Computed values

Formula; Space group; Case; Functional; Theoretical band-gap energy [eV]; lab value
Br₅Cl₃HfTi; P1, #1; -; HSEsol; 2.76; -
3C-CSi; F-43m, #216; +1.5% biaxial strain in the (111) plane; PBE0@PBE; 2.82; unstrained CSi (F-43m): band gap = 2.3 eV